{"compound": "B7N5P2", "space_group": "No. 119", "method": "GFN1-xTB (tight binding)", "cell volume per atom [Å³/atom]": 7.5}
{"compound": "Nb3GaC2", "space_group": "No. 194", "method": "r²SCAN+SOC", "cell volume per atom [Å³/atom]": 13.3}
{"compound": "SnTeS4", "space_group": "No. 10", "method": "r²SCAN+D3(BJ)", "cell volume per atom [Å³/atom]": 23.8}
{"compound": "ScPtPdIn", "space_group": "No. 216", "method": "rev-vdW-DF2", "cell volume per atom [Å³/atom]": 17.6}
{"compound": "YHfP2", "space_group": "No. 12", "method": "DFT-HSE06", "cell volume per atom [Å³/atom]": 19.9}
{"compound": "TaHfMo2P4", "space_group": "No. 25", "method": "mBEEF", "cell volume per atom [Å³/atom]": 15.2}
{"compound": "ScHfNi", "space_group": "P4/nmm", "method": "DFT-PBEsol", "cell volume per atom [Å³/atom]": 19.1}
{"compound": "K4CuP2S8", "space_group": "No. 2", "method": "MACE-MPA-0+D3(BJ) (machine-learned potential)", "cell volume per atom [Å³/atom]": 25.0}
{"compound": "Au2SnS2Se", "space_group": "No. 36", "method": "DFT-PBEsol", "cell volume per atom [Å³/atom]": 25.8}
{"compound": "CsScHgBr6", "space_group": "No. 149", "system": "P = 1 GPa", "method": "rMS-RPBEl", "cell volume per atom [Å³/atom]": 39.9}
{"compound": "AgAuInAlS2Se2", "space_group": "No. 5", "method": "DFT-r2SCAN", "cell volume per atom [Å³/atom]": 24.4}
{"compound": "Ca2PtP", "space_group": "Amm2", "method": "SCAN", "cell volume per atom [Å³/atom]": 22.8}
{"compound": "WPd2Ag", "space_group": "No. 123", "method": "vdW-DF3-opt1", "cell volume per atom [Å³/atom]": 15.4}
{"compound": "D022 VPt3", "space_group": "No. 139", "system": "biaxially strained by +2% in the (100) plane", "method": "MACE-MPA-0 (machine-learned potential)", "cell volume per atom [Å³/atom]": 15.2, "experiment": "unstrained VPt3 (I4/mmm): volume = 14.58 Å³/atom (diffraction)"}
{"compound": "TaMo2N", "space_group": "No. 65", "method": "DFT-HSE06", "cell volume per atom [Å³/atom]": 13.7}
{"compound": "Y2ScInO", "space_group": "No. 123", "method": "DFT-HSE06", "cell volume per atom [Å³/atom]": 20.4}